{"compound": "TiSiC2", "space_group": "P63mc", "system": "at 5 GPa", "method": "PBEsol+DMFT", "maximum dynamically screened moment of a d shell in the paramagnetic state [Bohr magnetons]": 0.039, "highest instantaneous on-site magnetic moment of the d electrons [Bohr magnetons]": 1.462}
{"compound": "delta-WN", "method": "OFR2", "volume [Å3/atom]": 10.2, "measured": "volume = 10.23 Å³/atom (diffraction)"}
{"compound": "orthorhombic Sc9NiPd2", "space_group": "Immm", "method": "PBEsol", "formation energy from the elements [eV per atom]": -0.37}
{"compound": "monoclinic Cd2Si2P3Sb", "space_group": "C2", "method": "PBEsol", "theoretical bandgap energy [eV]": 0.76}
{"compound": "Ba2Sr2AsSbBr2", "space_group": "P2/m", "method": "PBEsol", "formation energy from the elements [eV per atom]": -1.58}
{"compound": "cubic ZrAuCuZn", "space_group": "F-43m", "method": "PET-OMat-S (machine-learned potential)", "volume [Å3/atom]": 16.7}
{"compound": "Bi2S2ICl", "space_group": "Pm", "method": "vdW-DF3-opt2", "remark": "doubtful: it includes the strain energy of another functional's geometry", "BiSCl–BiSI mixing energy (P3m1 endmembers as reference) [meV atom⁻¹]": 6.222}
{"compound": "trigonal Ti3ZrC2As2", "space_group": "P3m1", "method": "PET-OMat-S (machine-learned potential)", "bulk modulus [GPa]": 164}
{"compound": "trigonal Rb2KAt3", "space_group": "P-3m1", "method": "r2SCAN", "a-axis lattice constant [Å]": 5.284, "c lattice constant [Å]": 12.97, "volumetric mass density [g/cm^3]": 4.448, "average nearest-neighbor distance [Å]": 3.721}
{"compound": "rhombohedral Pb3SiO6", "space_group": "R-3", "method": "MACE-MPA-0 (machine-learned potential)", "lowest optical phonon frequency at Γ (imaginary shown as negative) [cm-1]": 68.44}
{"compound": "trigonal Al3As2Sb", "space_group": "P3m1", "method": "SCAN", "theoretical bandgap energy [eV]": 0.76}
{"compound": "monoclinic BiSb3O8", "space_group": "C2", "method": "PBEsol", "electron effective mass m* [m0]": 0.75}